Calculated properties

Cd<sub>3</sub>HgZnS<sub>5</sub> (space group Cm, monoclinic)
functional: MACE-MPA-0 (machine-learned potential)
lowest optical phonon at the zone centre (negative if imaginary): 28.83 cm⁻¹

Bi2InSbTe6, sheet
functional: PW91
remark: doubtful
ionization energy: 5.3 eV

InGa<sub>3</sub>Al<sub>2</sub>N<sub>6</sub> (space group Cm, monoclinic)
functional: LDA
volume: 11 Å³ per atom

YSc<sub>3</sub>Al<sub>3</sub>N<sub>7</sub> (space group R3m, rhombohedral)
functional: SCAN
hole mass (harmonic mean over directions): 0.468 m_e

NbTiSi<sub>2</sub> (space group Cmmm, orthorhombic)
functional: LDA
remark: doubtful: it includes the strain energy of another functional's geometry
formation energy: -0.5 eV per atom

Mo4AlS8 (space group F-43m), -1.5% biaxial strain in the (001) plane
functional: MACE-MPA-0 (machine-learned potential)
energy relative to the unstrained cell: 3.914 meV/atom
mean in-plane stress, positive in tension: -2.337 GPa

hcp wolfram
functional: PBE
remark: doubtful: the cell is unstable against strain in DFT
elastic constant C11: 30.24 GPa
elastic constant C12: 744.1 GPa
elastic constant C13: 142.7 GPa
elastic constant C33: 443.4 GPa
elastic constant C44: -44.86 GPa

TiSi (space group Cmmm), -2.4% biaxial strain in the (100) plane
functional: PBE
lowest optical phonon at the zone centre (negative if imaginary): 156.8 cm⁻¹

K<sub>2</sub>PbCuBr<sub>6</sub> (space group Fm-3m, cubic)
functional: PET-OMat-S (machine-learned potential)
volume: 34 Å³ per atom

TaIrSi (space group Pnma, orthorhombic)
functional: PET-OMat-S (machine-learned potential)
formation energy: -0.8 eV per atom

InGaP<sub>2</sub> (space group P3m1, trigonal)
functional: LDA
formation energy: -0.3 eV per atom

KLaBi (space group I4/mmm, tetragonal), +4.5% shear, axes [001] and [100]
functional: PBE+D4
density of states within about 0.2 eV of the Fermi level: 0.668 states/eV per atom

CoNiSi<sub>4</sub> (space group R-3m, rhombohedral)
functional: MS2
density of states within about 0.4 eV of the Fermi level: 0.186 states/eV per atom

Al<sub>4</sub>PAs<sub>3</sub> (space group Pmm2, orthorhombic)
functional: PBE0
calculated band gap: 2.7 eV

GaAlAs<sub>2</sub> (space group C222, orthorhombic), biaxially strained by -1.5% in the (010) plane
functional: PBE
lattice constant a: 5.663 Å
lattice constant b: 17.50 Å
lattice constant c: 5.665 Å
density: 4.376 g/cm³
mean distance to the nearest neighbour: 2.473 Å
shortest distance from As to its first shell of neighbours: 2.469 Å

LaCr4C4 (space group P42/n)
functional: PBE
formation energy: 0.0 eV per atom

TiSnSi8C10 (space group R3m)
functional: GFN1-xTB (tight binding)
volume: 11 Å³ per atom

Zr3TaAl2C2 (space group P3m1), -1.5% uniaxial strain along [0001]
functional: CHGNet 0.3.0 (machine-learned potential)
energy relative to the unstrained cell: 1.214 meV/atom
uniaxial stress, positive in tension: -1.597 GPa

Li<sub>2</sub>NiAs<sub>2</sub>O<sub>7</sub> (space group Imma, orthorhombic)
functional: r²SCAN
largest spin moment on one atom: 1.680 μB

Sn<sub>3</sub>PO<sub>4</sub>F<sub>3</sub> (space group R3, rhombohedral), +1.6% [1-100] uniaxial strain, lateral dimensions fixed
functional: PBE
calculated band gap: 3.8 eV
experimental value: Sn3PO4F3 (R3): optical gap 4.31 eV (at room temperature, by diffuse reflectance, on a powder)

CuPbAl<sub>2</sub>S<sub>5</sub> (space group P3m1, trigonal)
functional: rev-vdW-DF2
density: 4.768 g/cm³
mean distance to the nearest neighbour: 2.469 Å
lattice constant a: 3.574 Å
lattice constant c: 15.27 Å
mean distance from the Pb site to its 6 nearest neighbours: 2.924 Å

SnSiGe<sub>2</sub> (space group I-42d, tetragonal)
functional: PBE
volume: 26 Å³ per atom

Mg<sub>5</sub>Zn<sub>2</sub>O<sub>7</sub> (space group R-3m, rhombohedral), +3% uniaxial strain parallel to [11-20]
functional: rigid-ion Morse (force field)
volume: 10 Å³ per atom

La2Cu2Ag (space group P4/mbm)
functional: PBE+D3
remark: doubtful
density of states within about 0.2 eV of the Fermi level: 0.615 states/eV per atom